In the lab, Cu2ZnGeSe4 (phase not stated) shows a band gap of 1.63 eV (direct). At the HSE06 level, stannite Cu2ZnGeSe4 [I-42m] shows a calculated band-gap energy of 0.9 eV.
At the r²SCAN+rVV10 level, monoclinic Sr2ZnSb2 (strontium zinc antimonide) [Pm] shows a calculated band-gap energy of 0.0 eV.
According to r2SCAN, trigonal Al14Ge2La6Sb19Sn18 [P-3m1] has a calculated band-gap energy of 0.0 eV.
At the HSE06 level, tetragonal CdBe4Te5 (cadmium beryllium telluride) [I-4m2] shows a calculated band-gap energy of 2.5 eV.
At the HSE06 level, CaHf3Pt3CuSn3Sb [R3m] shows a calculated band-gap energy of 0.5 eV.
According to r2SCAN, GaGe [P-3m1] has a calculated band-gap energy of 0.0 eV.
At the r2SCAN level, tetragonal V2Ru4CuGe (vanadium ruthenium copper germanide) [P4/mmm] shows a calculated band-gap energy of 0.0 eV.
According to r2SCAN, cubic Ti6OsSi (titanium osmium silicide) [Pm-3] has a calculated band-gap energy of 0.0 eV.
At the r2SCAN level, cubic BaB6 (barium boride) [Pm-3m] shows a calculated band-gap energy of 0.0 eV.
According to HSE06, HfGe2O6 [P42/mnm] has a calculated band-gap energy of 4.5 eV.
At the HSE06 level, orthorhombic AlN4O3Ta3 [Amm2] shows a calculated band-gap energy of 2.5 eV.
At the HSE06 level, trigonal Al8MgN2O18 [P-3] shows a calculated band-gap energy of 3.2 eV.
According to r²SCAN+rVV10, orthorhombic In3SbTe2 [Immm] has a calculated band-gap energy of 0.0 eV.
At the r2SCAN level, rhombohedral MgWMoN4 (magnesium tungsten molybdenum nitride) [R3m] shows a calculated band-gap energy of 1.2 eV.
At the HSE06 level, orthorhombic BiC4F3KO12Rb3SSr3 [Pmm2] shows a calculated band-gap energy of 1.7 eV.
At the HSE06 level, triclinic KMo2O4 (potassium molybdenum oxide) [P-1] shows a calculated band-gap energy of 1.3 eV.
As measured, Mg2N3P (Cmc21) has a band gap of 5.3 eV (powder, N K-edge X-ray emission and absorption spectroscopy). At the evGW0 level, wurtzite-derived Mg2N3P shows a calculated band-gap energy of 6.0 eV.
According to r²SCAN+U, monoclinic AsCoO4Tl [P21] has a calculated band-gap energy of 3.4 eV.
According to r²SCAN+rVV10, tetragonal CuCd2AlSe4 (copper cadmium aluminum selenide) [I-42m] has a calculated band-gap energy of 1.0 eV.
At the r²SCAN+U level, Na2Ni5O10 [C2/m] shows a calculated band-gap energy of 0.7 eV.
At the GW (G0W0@HSE06) level, monoclinic Se2TeZr [P21/m] (start: HSE06) shows a calculated band-gap energy of 0.6 eV.
According to HSE06, orthorhombic SrInGaO4 (strontium indium gallium oxide) [Pnma] has a calculated band-gap energy of 3.8 eV.
At the HSE06 level, cubic BaSrZnGe (barium strontium zinc germanide) [F-43m] shows a calculated band-gap energy of 0.0 eV.
At the HSE06 level, tetragonal BMg3N3 [P4/mmm] shows a calculated band-gap energy of 1.3 eV.
According to HSE06, tetragonal GeO6Zn4 [I-42d] has a calculated band-gap energy of 3.3 eV.
As measured, Bi2O3 (phase not stated) has a band gap of 2.8 eV (n-type electrode). According to HSE06, cubic Bi2O3 (bismuth oxide) [Pa-3] has a calculated band-gap energy of 3.8 eV.
At the HSE06 level, trigonal AsBeLuTe [P3m1] shows a calculated band-gap energy of 0.5 eV.
In experiments on CsCuHfSe3 (Cmcm), the band gap is 1.2 eV (powder, diffuse reflectance). According to HSEsol, orthorhombic CsCuHfSe3 (cesium copper hafnium selenide) [Cmcm] has a calculated band-gap energy of 1.1 eV.
At the HSE06 level, monoclinic Hf2N3Nb3O9Ti [P21] shows a calculated band-gap energy of 3.2 eV.
As measured, AgAlSe2 (I-42d) has a band gap of 2.55 eV. At the r²SCAN+rVV10 level, orthorhombic AgAlSe2 (silver aluminum selenide) [P212121] shows a calculated band-gap energy of 2.0 eV.
In experiments on Lu2O3 (Ia-3), the band gap is 5.79 eV (optical spectra). At the PBE0 level, monoclinic Lu2O3 (lutetium oxide) [C2/m] shows a calculated band-gap energy of 6.4 eV.
In experiments on Al2O3 (phase not stated), the band gap is 8.8 eV. At the HSE06 level, kappa-Al2O3 shows a calculated band-gap energy of 7.0 eV.